First-principles data

| formula | space group | system | functional | remark | calculated bandgap energy [eV] | expt. |
|---|---|---|---|---|---|---|
| RuCo₂PtAl₄ | - | (11-20) thin film, ~8 Å thick ({110} of the parent cubic lattice), outermost Al replaced by Si | HSE06 | - | 0.0 | - |
| triclinic Mg₂Zn₃S₂O₃ | P1, No. 1 | - | r2SCANh | - | 3.0 | - |
| tetragonal In₄BiSb₃ | I4mm, No. 107 | - | LDA | - | 0.0 | - |
| SrHfP2 | R3m | (11-20) surface, 9.6 Å film | PBEsol | - | 0.0 | - |
| tetragonal LaCu₂ | I4₁/amd, No. 141 | - | r2SCAN+SOC | - | 0.0 | - |
| hcp Ag | - | (10-11) face, 10.9 Å slab | HSE06 | - | 0.0 | bulk Ag (Fm-3m): band gap = 0 eV (a metal, no gap) |
| W2Mo13 | P-1 | (001) surface, 12.8 Å film | HSE06 | - | 0.0 | - |
| tetragonal Ti₄CuGa₅ | P4/m, No. 83 | (1 0 1) face, 13.1 Å slab | optB88-vdW | - | 0.0 | - |
| γ-TeO2 | P212121 | (100) surface, 6.4 Å film | r2SCAN | - | 3.0 | bulk TeO2 (α, P41212): optical gap = 3.75 eV |
| monoclinic Al₄InGaP₄As₂ | Cm, No. 8 | - | MVS | - | 2.1 | - |
| monoclinic PbCdI₄ | C2/m, No. 12 | - | LDA | - | 1.8 | - |
| orthorhombic GeO₂ | Pna2₁, No. 33 | - | HSE06 | - | 5.7 | GeO2 (amorphous): optical gap = 5.63 eV |
| monoclinic CuAlSe₂ | C2, No. 5 | - | rev-vdW-DF2 | - | 0.8 | CuAlSe2 (chalcopyrite, I-42d): band gap = 2.7 eV (direct) |
| tetragonal Ru₄CuAl₅ | P4/mmm, No. 123 | (1 1 0) face, 8.5 Å slab | HSE06 | - | 0.0 | - |
| InGaTe3 | Cc | - | SCAN+rVV10 | - | 0.9 | - |
| orthorhombic Ag₃AsS₄ | Pmn2₁, No. 31 | (1 0 0) face, 3.9 Å slab | r2SCAN | - | 1.8 | - |
| tetragonal Hf₈Si | I4/mmm, No. 139 | (1 0 0) face, 13.9 Å slab | HSE06 | - | 0.0 | - |
| MgLaIrGe2 | - | (100) film, about 12 Å thick, with Y for the outermost La | HSE06 | - | 0.0 | - |
| SnAu2F8 | P-1 | sheet, 1 layer | LDA | - | 1.5 | - |
| tetragonal FePt₄Pd₄ | I4/mmm, No. 139 | (1 1 0) face, 17.4 Å slab | HSE06 | - | 0.0 | - |
| CoPd3Se6 | R-3 | - | PBEsol+DMFT | - | 0.0 | - |
| tetragonal MnPd₃Al₄ | P4/mmm, No. 123 | - | HSE12 | - | 0.0 | - |
| tetragonal Pd₃NiS₄ | P4₂/m, No. 84 | - | HSE06 | - | 1.0 | - |
| orthorhombic Ti₂V₂GaS₈ | Imm2, No. 44 | (1 1 0) face, 9.7 Å slab | HSE06 | doubtful | 0.8 | - |
| Ge8S3Se3Te2 | Cm | sheet, 2 layers | HISS | - | 1.5 | - |
| CsAgCl2 | Cmcm | (001) surface, 8.3 Å film | PBEsol | - | 2.7 | bulk CsAgCl2 (Cmcm): optical gap = 4.17 eV (powder, UV-vis spectrum) |
| Cs8AgAu3Bi4 | C2/m | - | PBE0 | - | 1.9 | - |
| monoclinic K₂BeO₂ | P2₁/c, No. 14 | - | HSEsol | - | 4.6 | - |
| Ba4Au3Zn | Pmm2 | - | r2SCAN | - | 0.0 | - |
| trigonal VMoP₂ | P-3m1, No. 164 | (10-10) face, 10.9 Å slab | HSE06 | - | 0.0 | - |
| monoclinic CoCu₃Sn₆ | P2₁/c, No. 14 | (0 0 1) face, 9.1 Å slab | r2SCAN | - | 0.0 | - |
| MgLaPd | P-62m | (10-10) surface, 19.8 Å film | PBEsol | - | 0.0 | - |